DFT results

We ran DFT-PBE on the (010) face of TaWGe2Si2 (space group Amm2, orthorhombic) (thickness t = 9.3 Å) and found that its work function is 4.25 eV.

When P on the Te site in CaTe2 (space group Pa-3, cubic) (sublattice concentration 1/16) is calculated with mBJ, the computed largest eigenvalue gap in the neighborhood of the Fermi level is 1.472 eV and the computed ε(lowest unoccupied) − ε(highest occupied) is 0.000 eV.

When Hg on the Sr site in rock salt SrTe (sublattice concentration 1/16) is calculated with HSE06@PBE, the computed ε(lowest unoccupied) − ε(highest occupied) is 1.252 eV.

We ran rev-vdW-DF2 on a two-dimensional structure of 2H-WS2 (space group P6_3/mmc, hexagonal) (5 monolayers) and found that its VBM depth below vacuum is 5.38 eV. As measured, WS2 (R3m) has an ionisation energy of 5.74 eV (film, 1 layer).

We ran PBE+D3(BJ) on a sheet of PtTe (space group R-3m) (2 layers) and found that its density of electronic states g(E) within roughly 0.2 eV on either side of the Fermi level is 0.463 states/eV per atom.

When Ni on the Si site in Ta2Si (space group I4/mcm, tetragonal) (sublattice concentration 1/8) is calculated with r2SCAN+rVV10, the density of electronic states g(E) within roughly 0.4 eV on either side of the Fermi level is 0.522 states/eV per atom.

When a two-dimensional structure of GeO (space group P4/nmm, tetragonal) (5 monolayers) is calculated with HSE06@PBE, the VBM depth below vacuum is 5.28 eV.

We ran DFT-PBEsol on Li4GeO4 (space group Cmcm, orthorhombic) and found that its a-axis lattice constant is 7.782 Å, its cell length b is 7.328 Å and its c is 6.045 Å. Measurements on it find a = 7.772 Å (polycrystal, powder X-ray Rietveld refinement, on the paper's own axes).

When a neutral Ti vacancy in Zr3TiN4 (space group Pm-3m) (32-atom cell) is calculated with DFT-PBEsol, the density of electronic states g(E) within roughly 0.4 eV on either side of the Fermi level is 0.360 states/eV per atom.

We ran DFT-r2SCAN on the (100) face of Cr3B4 (space group Immm, orthorhombic) (thickness t = 7.2 Å) (remark: doubtful: it includes the strain energy of another functional's geometry) and found that its surface energy σ is 3.76 J/m^2.

When the (0001) face of β-Ge3N4 (space group P6_3/m, hexagonal) (thickness t = 6.2 Å) is calculated with DFT-PBE, the surface energy σ is 1.86 J/m^2.

We ran PBE+D3(BJ) on Ga on the Mg site in CdI2-type MgCl2 (sublattice concentration 1/9) and found that its substitution energy E_sub is 3.66 eV.

When a neutral Ti monovacancy in TiSi2C3 (space group I-4m2, tetragonal) (pure-element reservoirs, 54-atom supercell) is calculated with MACE-MPA-0 (machine-learned potential), the energy of formation is 4.95 eV.

When a neutral Ge-on-Si antisite defect in SiGeO4 (space group Cmmm, orthorhombic) (24 atoms per supercell) is calculated with DFT-PBE, the average outward movement of the atoms coordinating the defect site is 0.070 Å and the maximum displacement of a host atom from its unrelaxed position is 0.086 Å.

When the (110) face of Nb5CN4 (space group I4/m, tetragonal) (thickness t = 14.8 Å) is calculated with DFT-PBEsol, the surface energy σ is 1.82 J/m^2.

We ran DFT-PBEsol on a neutral S-on-Li antisite defect in LiPS3 (space group C2/m, monoclinic) (pure-element reservoirs, 30-atom supercell) (remark: doubtful: it includes the strain energy of another functional's geometry) and found that its energy of formation is 3.92 eV.

We ran rev-vdW-DF2 on the (11-20) face of SiC2 (space group P-3m1, trigonal) (thickness t = 8.7 Å) and found that its work function is 5.07 eV.

We ran DFT-PBEsol on Fe on the Nb site in NbNi3 (space group Pmmn, orthorhombic) (sublattice concentration 1/8) and found that its substitution energy E_sub is 1.49 eV.

When Zn2TeS (space group P-4m2, tetragonal) is calculated with revPBE+D3(BJ), the computed energy band gap is 1.13 eV. In the lab, ZnS0.5Te0.5 (alloy) shows a band gap of 2.36 eV.

When As on the P site in Na3AlP2 (space group C2/c, monoclinic) (sublattice concentration 1/8) is calculated with DFT-PBEsol, the a-axis lattice constant is 9.064 Å, the cell length b is 13.22 Å, the c is 6.032 Å, the ⟨d_NN⟩ (dopant site, 2-fold coordination) is 2.517 Å and the volume change per atom is 1.003 %.

We ran PBE+D3 on the (11-20) face of Al4BiAs2Sb (space group R3m, rhombohedral) (thickness t = 8.5 Å) and found that its VBM depth below vacuum is 4.65 eV.

We ran DFT-PBEsol on the (100) face of NaSn2 (space group Fmmm, orthorhombic) (thickness t = 9.3 Å) and found that its work function is 3.40 eV.

We ran DFT (LDA) on a neutral Sn monovacancy in SnS2 (space group Fd-3m, cubic) (48 atoms per supercell) and found that its total spin magnetic moment of the cell is 2 μB and its largest atomic spin magnetic moment is 0.564 μB.

When LaNdB8C4 (space group I4/mmm) is calculated with DFT (LDA) (remark: not the ground state), the magnetization M is 0.23 μB per atom.